First-principles data

Compound	Space group	Case	Theory	Result	observed
B4 Nb1 W1	P-6m2	-	DFT (PBE)	lattice parameter a 3.036 Å; c 14.34 Å; theoretical density 9.287 g/cc; mean NN distance 1.950 Å	-
PX-phase PTO	-	-	DFT (PBE)	lattice parameter a 12.68 Å; c 3.798 Å; theoretical density 6.592 g/cc; mean NN distance 1.931 Å; minimum first-shell coordination distance d_min of O 1.782 Å; largest O–ligand distance in the first coordination shell 1.965 Å	a = 12.385, c = 3.82 Å (293 K, synchrotron powder diffraction); PbTiO3 (P4mm): density 7.72 g/cm³ (ceramic)
hcp elemental silver	P6_3/mmc	+1.5% biaxial strain in the (11-20) plane	r2SCAN meta-GGA	lattice parameter a 2.932 Å; theoretical density 10.16 g/cc; ε_⊥ (normal to the (11-20) plane) -1.530 %	unstrained Ag (Fm-3m): density 10.5 g/cm³ (bulk); unstrained Ag (P63/mmc): a = 2.93, c = 4.79 Å (diffraction)
Pd1 Pt1 Te4	P2/m	-	rev-vdW-DF2	lattice parameter a 5.205 Å; lattice parameter b 4.072 Å; c 7.056 Å; theoretical density 9.015 g/cc; mean NN distance 2.714 Å; ∠(a, c) of the conventional cell 90.25 °	-
Cd2 Se3 Te1 Zn2	Cm	-4.5% biaxial strain in the (001) plane	r2SCAN meta-GGA	lattice parameter a 14.93 Å; lattice parameter b 4.035 Å; c 7.550 Å; theoretical density 5.776 g/cc; mean NN distance 2.514 Å; minimum first-shell coordination distance d_min of Zn 2.439 Å	-
Ga1 In2 S3	Immm	+0.75% biaxial strain in the (001) plane	DFT (PBE)	lattice parameter a 3.922 Å; lattice parameter b 5.763 Å; c 11.73 Å; theoretical density 4.956 g/cc; mean NN distance 2.740 Å; minimum first-shell coordination distance d_min of S 2.711 Å	-
ordered Hf0.5Zr0.5O2	P-4m2	+0.8% uniaxial strain along [110]	DFT (PBE)	lattice parameter a 3.616 Å; c 5.249 Å; theoretical density 8.073 g/cc; mean NN distance 2.074 Å; minimum first-shell coordination distance d_min of O 2.069 Å; largest O–ligand distance in the first coordination shell 2.080 Å	-
Li3V3S5Se	Cm	+1.5% biaxial strain in the (001) plane	DFT (PBEsol)	lattice parameter a 17.39 Å; lattice parameter b 3.347 Å; c 6.202 Å; theoretical density 3.800 g/cc; mean NN distance 2.379 Å; minimum first-shell coordination distance d_min of S 2.237 Å	-
Cd2 Co4 Sm1	Fmmm	-	DFT (PBE)	lattice parameter a 7.882 Å; lattice parameter b 11.03 Å; c 11.12 Å	-
Cu1 O6 Pb2 Tl2	I4/mmm	at 2.5 GPa	DFT (PBE)	lattice parameter a 3.800 Å; c 23.01 Å; theoretical density 9.825 g/cc; mean NN distance 2.107 Å; minimum first-shell coordination distance d_min of O 1.900 Å; largest O–ligand distance in the first coordination shell 2.076 Å	-
Cl4 I2 Li3 Na3	P2/m	+1.5% biaxial strain in the (100) plane	DFT (PBEsol)	lattice parameter a 6.862 Å; lattice parameter b 4.056 Å; c 9.837 Å; theoretical density 2.944 g/cc; mean NN distance 2.717 Å; minimum first-shell coordination distance d_min of Cl 2.591 Å	-
ordered Mg0.5Zn0.5O	C2/m	-2.4% uniaxial strain along [100]	DFT (PBEsol)	lattice parameter a 9.713 Å; lattice parameter b 3.014 Å; c 8.501 Å; theoretical density 5.361 g/cc; mean NN distance 2.100 Å; minimum first-shell coordination distance d_min of O 2.093 Å	-